{"formula": "ordered Mg0.75Cd0.25F2", "sg": "Cmmm, #65", "case": "neutral Mg vacancy (VMg) (site 2 of 2), supercell of 24 atoms", "xc": "DFT (PBEsol)", "mean outward displacement of first-shell atoms from the defect site [Å]": 0.125, "maximum change in position of a host atom [Å]": 0.233}
{"formula": "CuSiO3 (copper metasilicate)", "sg": "Pmma, #51", "case": "Sc atom occupying a Cu lattice site (ScCu), x_Sc = 8.33%", "xc": "r2SCAN+D3(BJ)", "remark": "not the ground state; doubtful", "calculated max. energy gap near E_F [eV]": 1.362, "expt.": "undoped CuSiO3 (dehydrated dioptase, R-3): band gap 3.52 eV (powder, 300 K, UV-VIS reflectance)"}
{"formula": "TiGeO4(100) surface", "sg": "I-4m2, #119", "case": "d_slab = 5.6 Å", "xc": "DFT (r2SCAN)", "E_surf [J/m2]": 0.9}
{"formula": "KSmTe2", "sg": "R-3m, #166", "xc": "DFT (PBEsol)", "net magnetization [μ_B/atom]": 1.3}
{"formula": "Cs4Mg2Cd2SbAs3", "sg": "Fmm2", "xc": "DFT (PBEsol)", "bulk modulus [GPa]": 20}
{"formula": "xifengite (Fe5Si3)", "case": "Ir atom occupying a Fe lattice site (IrFe) (8-fold site), 1/20 substitution", "xc": "PET-OMat-S (machine-learned potential)", "substitution energy E_sub [eV]": 0.6}
{"formula": "Pd2Cd3In3", "sg": "Amm2", "xc": "DFT (PBEsol)", "remark": "doubtful: it relaxed to a cell whose proportions differ from the given one's by over 8%", "calculated energy gap [eV]": 0.0}
{"formula": "ordered HfS0.5Se1.25Te0.25", "sg": "P3m1, #156", "case": "neutral S vacancy (VS) (site 1 of 2), supercell of 48 atoms", "xc": "DFT (r2SCAN)", "N(E) within ~0.4 eV of E_F [states/eV per atom]": 0.223}
{"formula": "Sc5FeZn4", "sg": "P4/mmm", "case": "Cd substituting for Zn (next to 8 Sc and 6 Zn), 1 in 16", "xc": "DFT (r2SCAN)", "substitution energy E_sub [eV]": 0.3}
{"formula": "Hf2TiGeO8", "sg": "P2/m", "case": "La substituting for Hf, 1 in 4", "xc": "r2SCAN+D3(BJ)", "substitution energy E_sub [eV]": 3.5}
{"formula": "chalcopyrite zinc germanium arsenide", "case": "Be atom occupying a Zn lattice site (BeZn), 1/8 substitution", "xc": "DFT (PBEsol)", "remark": "doubtful", "substitution energy E_sub [eV]": 0.0}
{"formula": "CuAl4", "sg": "I4/mmm, #139", "case": "neutral H in an interstitial position (H(i)), Al-rich environment, 25 atoms per supercell", "xc": "DFT (PBEsol)", "ΔE_f [eV]": 0.6}